DFT results

r2SCAN+rVV10 predicts that a Fe-on-Al substitution in 2H delafossite CuAlO$_2$ (1 out of 8) has a M$_{tot}$ per cell of 5 Bohr magnetons and a largest on-site spin moment of 3.998 Bohr magnetons. TM predicts that TiTaNbRu$_3$ (space group P4mm) has a density of electronic states g(E) within roughly 0.4 eV on either side of the Fermi level of 0.719 states/eV per atom. r2SCAN-L gives the neutral Zr vacancy (site 1 of 2) in Zr$_3$Ni$_4$Bi$_2$Sb$_2$ (space group Fmm2) (33-atom supercell, elemental reference states) (remark: doubtful: it includes the strain energy of another functional's geometry) a ΔE$_f$ of 3.65 eV. DFT (PBEsol) gives Pd$_8$Sn$_3$ (space group C2/m) a density of electronic states g(E) within roughly 0.4 eV on either side of the Fermi level of 0.431 states/eV per atom. DFT (PBEsol) predicts that a (100)-cut slab of SrMg$_2$PtGa (approx. thickness 9 Å, In instead of the outermost Ga) has a calculated E$_g$ of 0.00 eV. hybrid DFT (HSE06) gives the (11-20) surface plane of Sc$_2$PBi (space group R-3m) (7.6 Å thick) (remark: doubtful: this k-mesh is coarse for a metal) a WF of 4.06 eV. DFT (PBEsol) gives a neutral Pt vacancy (4-fold site) in PtPdSi (space group Cm) (27-atom cell) a density of electronic states g(E) within roughly 0.4 eV on either side of the Fermi level of 0.216 states/eV per atom. hybrid DFT (HSE06) predicts that Pb3O4 (space group P42/mbc) has a formation energy from the elements of -0.97 eV per atom. In experiments on it, the formation enthalpy is -718.6 kJ/mol (298 K, Kubaschewski thermochemical tables). PET-OMat-S (machine-learned potential) predicts that ZrNbN (space group P4/nmm) has a formation energy from the elements of -1.17 eV per atom. PET-OMAD-S (machine-learned potential) gives an Au-on-Mg substitution (site 3 of 3) in Mg$_9$In$_4$ (space group I4/m) (1 out of 27) an energy of substitution of -0.74 eV. HSE03 gives La$_2$PtSe (space group R-3m) a calculated E$_g$ of 0.00 eV. DFT (r2SCAN) predicts that an As-on-O substitution (next to 2 Ge and 1 Sn) in ordered Sn$_{0.5}$Ge$_{0.5}$O$_2$ (space group Cmmm) (1 out of 16) has an energy of substitution of 6.85 eV. DFT (LDA) predicts that a (110)-cut slab of Y$_3$Au$_2$Zn (approx. thickness 13 Å, Ag instead of the outermost Au) has a WF of 3.60 eV. HISS predicts that the (11-20) surface plane of ordered Cd$_{0.75}$Zn$_{0.25}$S$_{0.75}$Te$_{0.25}$ (space group P3m1) (10.3 Å thick) has an E$_{vac}$ − E$_{CBM}$ of 3.68 eV. DFT (r2SCAN) gives a Mn-on-Pb substitution in pyrite-type PbO$_2$ (1 out of 8) an energy of substitution of -2.03 eV. hybrid DFT (HSE06) gives MnCd$_7$As$_{16}$ (space group C2) (distant dopant pair) a minimum Mn–Mn separation of 5.257 Å.